DFT results

1. TaNbWMo (P4mm, tetragonal): optB88-vdW average volume per atom 16.9 Å³/atom
2. rhombohedral potassium niobate (R3m, rhombohedral), uniaxial strain ∥ [11̄00]: +0.5%: GGA-PBEsol (remark: doubtful: the cells may differ in a second way, such as a distortion that only some of them made, so their differences needn't come from the stated change) average volume per atom 12.9 Å³/atom; vs experimental value: unstrained KNbO3 (P4mm): volume = 12.98 Å³/atom (diffraction)